Task: estimate the r2SCAN+rVV10 result for NiFeO$_{2}$(OH)$_{2}$ (space group P1, No. 1).
Answer: crystal density 4.32 g/cm³, ΔE vs. competing phases 64 meV per atom and cohesive energy per atom 4.48 eV per atom

Q: What does DFT (r2SCAN) give for GdNiAl (space group P$\bar{6}$2m, No. 189)?
A: The formation enthalpy is -0.55 eV per atom.

Task: estimate the DFT (r2SCAN) result for lithium lanthanum orthosilicate (space group Pna2$_{1}$, No. 33).
Answer: V/N 12.4 Å³/atom

Task: estimate the r2SCAN+U result for Ca$_{2}$FeTiO$_{6}$ (space group P2$_{1}$/c, No. 14).
Answer: magnetic moment per atom 0.00 μB/atom

Task: estimate the r2SCAN+U result for CaCoF$_{4}$ (space group C2/c, No. 15).
Answer: formation enthalpy -3.27 eV per atom

Q: What does r2SCAN+rVV10 give for YbOI (space group P4/nmm, No. 129) (remark: the magnetic order is undecided)?
A: The maximum atomic magnetic moment μ$_{max}$ is 0.86 Bohr magnetons, the saturation magnetic polarisation J$_{s}$ is 0.16 T, the magnitude of the spin polarization at the Fermi level is 69 % and the energy gain of the FM state over the most stable alternative spin configuration is 0.0 meV per magnetic atom.

Q: What does r2SCAN+U give for K3VBr5 (space group P63/mcm)?
A: The maximum atomic magnetic moment μ$_{max}$ is 2.63 Bohr magnetons, the saturation magnetic polarisation J$_{s}$ is 0.00 T and the energy gain of the FM state over the most stable alternative spin configuration is -9 meV per magnetic atom.

Q: What does DFT-PBE give for V$_{2}$Fe$_{7}$Al$_{3}$ (space group I4/mmm, No. 139)?
A: The computed band gap E$_{g}$ is 0.00 eV.

Task: estimate the r2SCAN+U+rVV10 result for Rb$_{2}$CrSnCl$_{6}$ (space group I4/m, No. 87).
Answer: maximum atomic magnetic moment μ$_{max}$ 3.45 Bohr magnetons, saturation magnetic polarisation J$_{s}$ 0.00 T and energy gain of the FM state over the most stable alternative spin configuration -3 meV per magnetic atom

Task: estimate the DFT (r2SCAN) result for ordered CaSb$_{0.5}$As$_{0.5}$ (space group P2$_{1}$2$_{1}$2$_{1}$, No. 19).
Answer: formation enthalpy -1.16 eV per atom

Q: What does HSEsol give for Cs$_{3}$SbSe$_{3}$ (space group P2$_{1}$3, No. 198)?
A: The V/N is 42.0 Å³/atom.
As measured, Cs3SbSe3 (P213) has a volume of 42.44 Å³/atom (diffraction).

Task: estimate the r2SCAN+rVV10 result for CsPb$_{2}$Br$_{5}$ (space group P4/mbm, No. 127).
Answer: magnetic moment per atom 0.00 μB/atom

Task: estimate the r2SCAN+D4 result for MoO3·2H2O (space group Cm).
Answer: crystal density 3.06 g/cm³ and ΔE vs. competing phases 24 meV per atom
Measurements on H2MoO4(H2O)1 (P21/c) find a density of 3.124 g/cm³ (given as specific gravity).

Task: estimate the r2SCAN+rVV10 result for thallium hexafluoroantimonate (space group R$\bar{3}$, No. 148).
Answer: formation enthalpy -2.50 eV per atom

Q: What does r2SCAN+D4 give for (Se$_{3}$S$_{3}$)(Cl$_{2}$)$_{3}$ (space group R3, No. 146)?
A: The formation enthalpy is -0.03 eV per atom.

Task: estimate the r2SCAN linear response result for LiMnP (space group P4/nmm, No. 129).
Answer: Weiss temperature from linear-response exchange parameters -3882 K